First-principles data

r2SCAN meta-GGA predicts that KI3Cl2 (P21/m) has a theoretical Eg^dir of 1.94 eV.
HSE06+D3 predicts that CuZnSeBr (Pmmn, no. 59) has a theoretical Eg^dir of 1.33 eV, a ρ of 5.46 g cm⁻³ and a decomposition energy (negative if stable) of 68 meV per atom.
HSE06 hybrid DFT gives Mg(ClO2)2 (C2/m) a theoretical Eg^dir of 3.64 eV.
r2SCAN+rVV10 gives SbAsO3 (Pna21, no. 33) a theoretical Eg^dir of 3.79 eV.
r2SCAN meta-GGA gives NaMoO2(PO4) (P21/c, no. 14) a theoretical Eg^dir of 3.03 eV.
HSE06 hybrid DFT predicts that SiTeSe (I212121, no. 24) has a theoretical Eg^dir of 2.01 eV.
HSE06 hybrid DFT predicts that Sr2CoO3 (C2/m, no. 12) has a theoretical Eg^dir of 2.85 eV.
HSE06 hybrid DFT predicts that CsTlMoO4 (I-4, no. 82) has a theoretical Eg^dir of 4.52 eV.
r2SCAN+rVV10 predicts that Ba3SbCl3 (Pm-3m, no. 221) has a theoretical Eg^dir of 1.21 eV.
HSE06 hybrid DFT gives Lu2MgSe4 (P2/m, no. 10) a theoretical Eg^dir of 1.98 eV.
HSE06 hybrid DFT predicts that CaP (P-62m, no. 189) has a theoretical Eg^dir of 1.74 eV.
r2SCAN+rVV10 gives NaTlBr4 (I-42m, no. 121) a theoretical Eg^dir of 2.07 eV.
HSE06 hybrid DFT gives antifluorite Rb2S a theoretical Eg^dir of 3.38 eV.
HSE06 hybrid DFT predicts that BaAl(BO3)F2 (P-62c, no. 190) has a theoretical Eg^dir of 8.40 eV. In the lab, it shows an optical gap of 7.52 eV (UV absorption edge).
HSE06 hybrid DFT predicts that La3AlS6 (Pnn2, no. 34) has a theoretical Eg^dir of 1.69 eV.
HSE06 hybrid DFT predicts that LiMnSb (P4/nmm) has a theoretical Eg^dir of 1.52 eV.
HSE06 hybrid DFT gives NbSeS3 (P-1, no. 2) a theoretical Eg^dir of 1.57 eV.
HSE06 hybrid DFT gives MgGa2Se4 (P-3m1) a theoretical Eg^dir of 1.27 eV. Experimentally, MgGa2Se4 (defect chalcopyrite-like, tetragonal, I-4) has a band gap of 2.96 eV (powder, 300 K, UV-Vis-NIR diffuse reflectance).
HSE06 hybrid DFT gives Y2O2(O2) (C2/m, no. 12) a theoretical Eg^dir of 5.91 eV.
HSE06 hybrid DFT gives CdGeS3 (I-42d, no. 122) a theoretical Eg^dir of 3.18 eV.
HSE06 hybrid DFT gives ZnCl2 (P42/nmc, no. 137) a theoretical Eg^dir of 5.42 eV.
HSE06 hybrid DFT gives BaAg2Cu2S3 (Cmcm, no. 63) a theoretical Eg^dir of 2.13 eV.
HSE06 hybrid DFT predicts that zavaritskite (BiOF) has a theoretical Eg^dir of 4.51 eV. Measurements on it find a band gap of 3.4 eV.
HSE06 hybrid DFT gives Li2BeSe2 (Ibam, no. 72) a theoretical Eg^dir of 3.88 eV.
HSE06 hybrid DFT predicts that NaAl11O17 (P63/mmc) has a theoretical Eg^dir of 6.47 eV, a ρ of 3.22 g cm⁻³ and a decomposition energy (negative if stable) of 5 meV per atom. When it is measured, the band gap is 6.0 eV (β-alumina) and the density is 3.23 g/cm³ (β-Al2O3 type).
HSE06 hybrid DFT predicts that HgZnGeSe4 (I-4) has a theoretical Eg^dir of 1.61 eV.
HSE06 hybrid DFT gives KH2Cl3 (Pmmn, no. 59) a theoretical Eg^dir of 7.18 eV.
HSE06 hybrid DFT predicts that AsSeI (P212121) has a theoretical Eg^dir of 2.10 eV.
HSE06 hybrid DFT gives ICl (P21/c) a theoretical Eg^dir of 2.78 eV.
DFT-LDA gives LiInI4 (I-4) a theoretical Eg^dir of 2.01 eV.
DFT (PBE) gives NaAgSn2Te3 (R3m) a theoretical Eg^dir of 0.47 eV.
HSE06 hybrid DFT gives Rb2ZrF6 (P-3m1) a theoretical Eg^dir of 9.14 eV.